Simulation summary

We ran PBEsol+U on cubic PbSrHfTiO<sub>6</sub> (space group F-43m) (remark: doubtful) and found that its harmonic mean of the directional hole effective masses is 1.401 m0.
We ran DFT (PBE) on rock-salt RbH (space group Fm-3m) (ε<sub>biax</sub> = +1.5% in the (001) plane) and found that its harmonic mean of the directional hole effective masses is 0.993 m0, its strain energy E<sub>s</sub> is 0.942 meV per atom and its direction-averaged in-plane stress σ<sub>ip</sub> (positive for tension) is 0.372 GPa.
When tetragonal CaCdF<sub>4</sub> (space group P4/mmm) (ε<sub>biax</sub> = +1.6% in the (100) plane) is calculated with DFT (PBE), the harmonic mean of the directional hole effective masses is 2.044 m0, the strain energy E<sub>s</sub> is 2.321 meV per atom and the direction-averaged in-plane stress σ<sub>ip</sub> (positive for tension) is 1.888 GPa.
When Cd3Zn5S8 (space group P3m1) is calculated with r2SCAN+D4, the harmonic mean of the directional hole effective masses is 0.638 m0.
As measured, Bi2O2Se (I4/mmm) has a hole mass of 2.41 m_e (single crystal, longitudinal, ARPES). We ran DFT (PBEsol) on tetragonal Bi<sub>2</sub>O<sub>2</sub>Se (space group I4/mmm) and found that its harmonic mean of the directional hole effective masses is 0.467 m0.
We ran DFT (PBEsol) on ScInN2 (space group C2/m) (+4.5% biaxial strain in the (001) plane, other dimensions held) and found that its harmonic mean of the directional hole effective masses is 0.526 m0, its strain energy E<sub>s</sub> is 58.66 meV per atom and its direction-averaged in-plane stress σ<sub>ip</sub> (positive for tension) is 15.71 GPa.
We ran DFT (PBE) on Ba2SrTi3O9 (space group P-3m1) (remark: doubtful) and found that its harmonic mean of the directional hole effective masses is 1.151 m0.
When orthorhombic HfGeO<sub>4</sub> (space group Pmmm) is calculated with rSCAN, the harmonic mean of the directional hole effective masses is 2.046 m0.
We ran DFT (PBE) on MgCdW2O8 (space group P2) (+2.4% uniaxial strain along [001]) (remark: doubtful) and found that its harmonic mean of the directional hole effective masses is 2.325 m0.
We ran DFT (PBE) on trigonal CdZnSe<sub>2</sub> (space group P3m1) (at the lattice parameters of CdZnS<sub>2</sub>) and found that its harmonic mean of the directional hole effective masses is 0.274 m0.
When orthorhombic ScPb<sub>2</sub>SbO<sub>6</sub> (space group Imm2) (ε<sub>biax</sub> = -0.8% in the (100) plane) is calculated with DFT (PBE), the harmonic mean of the directional hole effective masses is 0.693 m0, the strain energy E<sub>s</sub> is 1.312 meV per atom and the direction-averaged in-plane stress σ<sub>ip</sub> (positive for tension) is -1.754 GPa.
We ran DFT (PBE) on an isolated sheet of ScBiSb<sub>2</sub>Se<sub>2</sub>Te<sub>4</sub> and found that its harmonic mean of the directional hole effective masses is 0.882 m0.
We ran WC on monoclinic GeSi<sub>3</sub>O<sub>8</sub> (space group C2) (ε<sub>biax</sub> = -0.8% in the (001) plane) and found that its harmonic mean of the directional hole effective masses is 2.299 m0.
When monoclinic MgCd<sub>2</sub>HgTe<sub>4</sub> (space group Cm) (+2.4% strain along [001], no Poisson relaxation) is calculated with PBE+D3(BJ), the harmonic mean of the directional hole effective masses is 0.172 m0.
We ran DFT (PBE) on BaPbSn2O6 (space group I-42m) (+3% biaxial strain in the (001) plane, other dimensions held) (remark: doubtful) and found that its harmonic mean of the directional hole effective masses is 1.488 m0.
When Pb2SSe (space group P-4m2) is calculated with DFT (PBE) (remark: doubtful), the harmonic mean of the directional hole effective masses is 0.610 m0.